Computed values

With r2SCAN+rVV10, we obtain for V<sub>5</sub>Pd in Cmmm, #65 a ΔE<sub>f</sub> of -0.11 eV/atom.
Calculations on Tl<sub>2</sub>FBr in R-3m, #166 with SG4 yield a ΔE<sub>f</sub> of -1.17 eV/atom.
With LDA, we obtain for ZrTi<sub>5</sub>O<sub>3</sub> in P31m, #157 a ΔE<sub>f</sub> of -2.08 eV/atom.
With rMS-RPBEl, we obtain for TiNbAl in Imm2, #44 (remark: doubtful: it includes the strain energy of another functional's geometry) a ΔE<sub>f</sub> of -0.23 eV/atom.
With r2SCAN+rVV10, we obtain for ordered CoPSe<sub>0.5</sub>S<sub>0.5</sub> in P2<sub>1</sub>, #4 a ΔE<sub>f</sub> of -0.57 eV/atom.
With TPSS, we obtain for TiSi<sub>2</sub>C<sub>3</sub> in P3m1, #156 (remark: doubtful: it includes the strain energy of another functional's geometry) a ΔE<sub>f</sub> of -0.23 eV/atom.
Calculations on Li3AgCl4 in R3m with PBEsol yield a ΔE<sub>f</sub> of -1.50 eV/atom.
Calculations on LiCdN in R3m, #160 with LDA yield a ΔE<sub>f</sub> of -0.45 eV/atom.
Calculations on CaPt3P in P4mm with PET-MAD-S 1.6 (machine-learned potential) yield a ΔE<sub>f</sub> of -0.98 eV/atom.
With LDA, we obtain for Mg<sub>2</sub>CuInS<sub>4</sub> in I-42m, #121 (remark: doubtful: it includes the strain energy of another functional's geometry) a ΔE<sub>f</sub> of -1.03 eV/atom.
Calculations on ordered LiBeAs<sub>0.25</sub>P<sub>0.75</sub> in Imm2, #44 with r2SCAN yield a ΔE<sub>f</sub> of -0.61 eV/atom.
Calculations on Fr<sub>2</sub>AgBiBr<sub>2</sub>Cl<sub>4</sub> in I4/mmm, #139 with GAM (remark: doubtful: it includes the strain energy of another functional's geometry) yield a ΔE<sub>f</sub> of -1.32 eV/atom.
With PBEsol, we obtain for silicon diselenide in P4<sub>1</sub>2<sub>1</sub>2, #92 a ΔE<sub>f</sub> of -0.14 eV/atom. When SiSe2 (Ibam) is measured, the formation enthalpy is -180 kJ/mol, or -0.61 eV/atom (298 K, thermochemical tables).
With r2SCAN+rVV10, we obtain for ZrVSe<sub>2</sub>Te<sub>2</sub> in P3m1, #156 a ΔE<sub>f</sub> of -0.95 eV/atom.
Calculations on W<sub>4</sub>SiC<sub>2</sub>P in P-6m2, #187 with r2SCAN yield a ΔE<sub>f</sub> of 0.08 eV/atom.
With MACE-MPA-0 (machine-learned potential), we obtain for hafnium ditelluride in I4/mmm, #139 (remark: doubtful: it includes the strain energy of another functional's geometry) a ΔE<sub>f</sub> of -0.34 eV/atom.
Calculations on Na3SbS4 in P-43m with HSE06 yield a ΔE<sub>f</sub> of -0.83 eV/atom.
Calculations on SnGe3Si2N8 in R-3m with PBEsol (remark: doubtful: two programs disagree under PBEsol) yield a ΔE<sub>f</sub> of -0.27 eV/atom.
With LDA, we obtain for MgSnHg<sub>2</sub>S<sub>4</sub> in Cm, #8 (remark: doubtful: it includes the strain energy of another functional's geometry) a ΔE<sub>f</sub> of -0.67 eV/atom.
With HSE06, we obtain for TiNbAl<sub>2</sub> in P4/mmm, #123 a ΔE<sub>f</sub> of -0.45 eV/atom.
With PBEsol, we obtain for Sr<sub>2</sub>Mn<sub>2</sub>OS<sub>2</sub>F<sub>2</sub> in I4/mmm, #139 a ΔE<sub>f</sub> of -2.23 eV/atom.
Calculations on Ti<sub>2</sub>Ir<sub>3</sub>Al in P4/mmm, #123 with MS-PBEl yield a ΔE<sub>f</sub> of -0.96 eV/atom.
Calculations on BeHg2STe2 in P3m1 with PET-OMat-S (machine-learned potential) yield a ΔE<sub>f</sub> of -0.07 eV/atom.
With rev-vdW-DF2, we obtain for W2Mo2SSe7 in P3m1 (remark: doubtful: it includes the strain energy of another functional's geometry) a ΔE<sub>f</sub> of -0.65 eV/atom.